Computed values

Ti2CSe2 (space group I4/mmm, No. 139), using the Ti2CS2 cell parameters by r2SCAN+rVV10 → mean distance to the nearest neighbour 2.265 Å, mean distance from the Se site to its 4 nearest neighbours 2.625 Å
Pt2Co4RhPd (space group P2/m, No. 10) by PBEsol → mean distance from the Rh site to its 12 nearest neighbours 2.616 Å
yuanjiangite (SnAu), shear strain of +4.5% between the [0001] and [11-20] directions by optB86b-vdW → density of states within about 0.2 eV of the Fermi level 0.338 states/eV per atom, mean Fermi velocity 11.12 10⁵ m/s, energy relative to the unstrained cell 3.657 meV/atom, shear stress 1.165 GPa
2H-tin disulfide, shear strain of +5.4% between the [1-100] and [0001] directions by PBE+D3(BJ) (remark: without LO-TO splitting) → highest zone-center phonon 335 cm-1 [lab value: unstrained SnS2 (P-3m1): highest zone-centre phonon 339 cm⁻¹ (single crystal, room-temperature far-infrared reflectivity)]